Calculated properties

According to TM, the (100) facet of tetragonal SrPt₂GaAl in #119 (6.3 Å slab) has a work function of 3.7 eV.

At the PBEsol level, the (101̄0) facet of hexagonal TaWGe in #189 (6.1 Å slab) shows a work function of 4.7 eV.

At the r2SCAN+SOC level, the (112̄0) facet of hexagonal HfZr₂ in #191 (9.9 Å slab) shows a work function of 4.3 eV.

According to r2SCAN, the (110) facet of orthorhombic La₂Rh₂Au in #65 (7.6 Å slab) has a work function of 2.6 eV.

According to r2SCAN+SOC, the (101) facet of tetragonal Nb₄SiBi₂ in #140 (11.1 Å slab) has a work function of 3.9 eV.

At the HSE06 level, the (101̄0) facet of rhombohedral Ba₂Pd₆CuP in #166 (7.8 Å slab) shows a work function of 3.5 eV.

At the r2SCAN+rVV10 level, an isolated sheet of ordered WSe₀.₅Te₁.₅ (remark: doubtful) shows a work function of 4.5 eV.

At the r2SCAN level, the (100) surface of LaAuAl in Imm2 (9.2 Å film) shows a work function of 3.4 eV.

At the r2SCAN+rVV10 level, the (010) facet of orthorhombic VW₂Si₆ in #71 (11.7 Å slab) shows a work function of 4.6 eV.

At the r2SCAN+D4 level, the (110) facet of cubic Sr₂AgBi in #225 (8.4 Å slab) (remark: doubtful) shows a work function of 2.9 eV.

According to r2SCAN+SOC, the (110) facet of tetragonal NbWMo in #107 (11.2 Å slab) has a work function of 4.5 eV.

According to HSE06, the (110) surface of Ni3InAl2 in P4/mmm (4.1 Å film) has a work function of 4.6 eV.

At the PBEsol level, neutral Vac_Te (next to 1 Hf and 2 Ti) in a sheet of Hf₂TiSe₄Te₂ (supercell size: 27 atoms) (remark: doubtful) shows a work function of 4.9 eV.

At the LDA level, the (101) facet of tetragonal Fe₂PtPdNi₂ in #123 (7.7 Å slab) shows a work function of 4.7 eV.

According to AM05, the (10-10) surface of Y3PBi2 in P-3m1 (14.6 Å film) has a work function of 3.0 eV.

At the PBEsol level, a (110)-oriented film of NiAl₅ (roughly 8 angstroms thick) shows a work function of 4.5 eV.

According to HSE06, a (100)-oriented film of Fe₂Pd₃Ni (~12 Å thick ({112} of the parent tetragonal lattice), outermost Fe replaced by Ru) has a work function of 4.2 eV.

According to LDA, the (100) facet of tetragonal copper bismuth oxide in #139 (9.8 Å slab) has a work function of 5.1 eV. As measured, Bi2CuO4 (P4/ncc) has a work function of 5.79 eV (film, UPS secondary-electron cutoff).

According to r2SCAN, the (112̄0) facet of hexagonal TiMoAlC in #186 (4.5 Å slab) has a work function of 3.7 eV.

According to PBEsol+SOC, a (0001) film of Ba (about 14 Å thick, with Eu for the outermost Ba) has a work function of 2.6 eV.

At the r2SCAN level, the (100) facet of tetragonal TiPt₇ in #139 (3.9 Å slab) shows a work function of 5.4 eV.

At the PBEsol level, a (101)-oriented film of V₈Sn (thickness ≈ 12 Å, indexed as {310} in the underlying cubic cell) shows a work function of 3.8 eV.

According to PBEsol, the (110) facet of tetragonal NdIrP in #109 (4.3 Å slab) has a work function of 3.2 eV.

At the r2SCAN+SOC level, the (100) facet of tetragonal ZrGa₂Al in #119 (7.7 Å slab) shows a work function of 4.3 eV.

At the HSEsol level, the (110) facet of tetragonal Ru₄FeGa₅ in #123 (8.4 Å slab) (remark: doubtful) shows a work function of 4.8 eV.

According to HISS, the (110) surface of Mg4Sc5Al in P4/mmm (9.9 Å film) has a work function of 3.9 eV.

According to r2SCAN, the (010) facet of orthorhombic BaAg₅Ga₂ in #71 (11.3 Å slab) has a work function of 3.6 eV.

At the r2SCAN level, the (100) facet of orthorhombic scandium digermanide in #63 (7.7 Å slab) shows a work function of 3.2 eV.

According to PBEsol, the (010) facet of orthorhombic La₅CoAu₂ in #55 (6.2 Å slab) has a work function of 3.2 eV.

At the PBEsol level, the (0001) surface of Rh4NiSi2 in R-3m (13.1 Å film) shows a work function of 4.5 eV.

At the r2SCAN+SOC level, the (10-10) surface of Hf2N in P-3m1 (11.1 Å film) shows a work function of 3.7 eV.

At the r2SCAN level, the (100) facet of tetragonal SrAg₂GeSi in #107 (6.6 Å slab) shows a work function of 3.8 eV.